Computed values

At the HSE06 with spin-orbit coupling level, tetragonal NaZnAs [P4/nmm, #129] (donors: 5, acceptors: 5, bias: 0.3) shows a calculated excess of its least direct gap over that gap of 0.00 eV and a density-of-states mass of the n side's electrons of 0.19 mₑ.
At the DFT (r2SCAN) level, tetragonal YNiBi [P42/mmc, #131] shows a volume of 22.6 Å³/atom.
According to r²SCAN+rVV10, cubic Na3In5F12 [Im-3, #204] has a net moment of 0.00 μB/atom.
According to phonons at Γ and the response to a field (r²SCAN+rVV10), orthorhombic Sn5TeS4 [Cmc21, #36] (temperature: 600, bands: hse06, carriers: holes, doping: 19) has a static permittivity, as AMSET was given it of 28.9 and a polar phonon's effective energy of 27 meV.
According to DD-RSH-CAM with spin-orbit coupling, InGaAl2Sb4 [P-42m] has a calculated excess of the least direct gap over the band gap by DD-RSH-CAM of 0.17 eV.
According to PBE0, monoclinic HfO2 [C2/m, #12] has a volume of 14.5 Å³/atom. In the lab, HfO2 (P21/c) shows a volume of 11.53 Å³/atom (diffraction).
According to r²SCAN+rVV10, AlSiTe [R-3m] has a net moment of 0.00 μB/atom.
At the DFT (PBEsol) level, tetragonal CaAu2Ga8 [I4/mmm, #139] shows a net moment of 0.00 μB/atom.